First-principles data

Calculations on ZrRuSi2 in R-3m with DFT-HSE06 yield a C13 of 98.98 GPa, a C33 of 254.5 GPa, a C44 of 80.52 GPa, a Hill-averaged Poisson ratio of 0.314, a longitudinal wave velocity of the polycrystalline aggregate of 6.566 km s⁻¹ and a S-wave velocity of the polycrystalline material of 3.422 km s⁻¹.

With DFT-HSE06, we obtain for full-Heusler MnFe2Si (+1.5% [001] uniaxial strain, lateral dimensions fixed) (remark: doubtful) a lowest zone-center optical phonon frequency (negative if imaginary) of -461.3 cm^-1.

Calculations on Eu3InO in Pm-3m with DFT-PBEsol yield a density of 8.114 g/cm3, a mean nearest-neighbour (NN) spacing of 2.671 Å, a unit-cell edge length a of 4.933 Å and a ⟨d⟩ from the Eu site to its 2 NNs of 2.467 Å. Experiment gives it a = 5.128 Å (single crystal, single-crystal X-ray diffraction).

With DFT-r2SCAN, we obtain for TiMoAuAl in Pmmm a formation enthalpy of -0.41 eV per atom.

Calculations on SnGeSi6 in Pm with DFT-HSE06 yield a V/N of 22.0 A^3/atom.

With DFT-HSE06, we obtain for Na2CuAs in Cmcm (-2% [001] uniaxial strain) a calculated Eg of 1.29 eV.

With DFT-PBEsol, we obtain for Zn2Pb2AsP2Sb in C2 a V/N of 26.2 A^3/atom.

Calculations on CsK2AgO2 in I4/mmm with PBEsol+D3 yield a calculated lowest direct band-gap energy E_dir of 1.776 eV.

With LDA (VWN), we obtain for MnCo3Ga4 in P4/mmm an electronic density of states near the Fermi level (within about 0.2 eV) of 0.569 states/eV per atom, a spin polarization around the Fermi energy of 0.27 % and a largest local magnetic moment (spin contribution) of 2.523 μB.

With PET-MAD-S 1.6+D3(BJ) (machine-learned potential), we obtain for rhombohedral WS2 a V/N of 17.9 A^3/atom. Experiment gives it a volume of 17.74 Å³/atom (diffraction).

With DFT-PBEsol, we obtain for Y4AsBiSb2 in Cmmm ((001) biaxial strain, ε = -2.4%) a V/N of 26.9 A^3/atom.

With PET-OMAD-S (machine-learned potential), we obtain for Zr2ZnAl in Cmmm a lowest zone-center optical phonon frequency (negative if imaginary) of -40.92 cm^-1.

With PET-MAD-S 1.6 (machine-learned potential), we obtain for SrMgAl3 in I-4m2 a Voigt–Reuss–Hill shear modulus of 33.84 GPa, a Young's modulus (Voigt–Reuss–Hill average) of 81.54 GPa, a C11 of 82.88 GPa, a C12 of 21.12 GPa, a C13 of 30.56 GPa and a C33 of 85.09 GPa.

Calculations on In3GaS6 in R3 with DFT (LDA) yield a calculated lowest direct band-gap energy E_dir of 0.389 eV.

With DFT-PBEsol, we obtain for YAuS2 in P2/m (remark: doubtful) a static relative permittivity of 20.1.

With DFT-r2SCAN, we obtain for Ge2C3 in I-4m2 a V/N of 10.6 A^3/atom.

With r2SCAN+rVV10, we obtain for h-BN in P6_3/mmc (+1% [11-20] uniaxial strain, lateral dimensions fixed) (remark: without LO-TO splitting) a maximum zone-center phonon frequency (no LO-TO splitting) of 1342 cm^-1. Experimentally, unstrained BN (hexagonal, AA' stacking, P63/mmc) has a highest zone-centre phonon of 1367 cm⁻¹ (infrared spectroscopy).

With optB86b-vdW, we obtain for Ge2BiSbSe5 in Cm (remark: doubtful: it includes the strain energy of another functional's geometry) a formation enthalpy of -0.24 eV per atom.

Calculations on ScSe2 in P-1 with r2SCAN+SOC yield a V/N of 24.5 A^3/atom.

With PET-OMat-S (machine-learned potential), we obtain for W3Rh5 in Amm2 a bulk elastic modulus of 272 GPa.

With DFT-HSE06, we obtain for In2SbGaAlAs5 in Cm (+4.5% uniaxial strain along [001]) a calculated lowest direct band-gap energy E_dir of 1.134 eV.

Calculations on Ba2MgF6 in P-3m1 with DD-RSH-CAM yield a calculated Eg of 13.17 eV.

Calculations on YZrAl4 in F-43m with SOGGA11 yield a lowest zone-center optical phonon frequency (negative if imaginary) of 132.1 cm^-1.

With DFT-PBEsol, we obtain for MgPd5As in P4/mmm an electronic density of states near the Fermi level (within about 0.2 eV) of 0.380 states/eV per atom.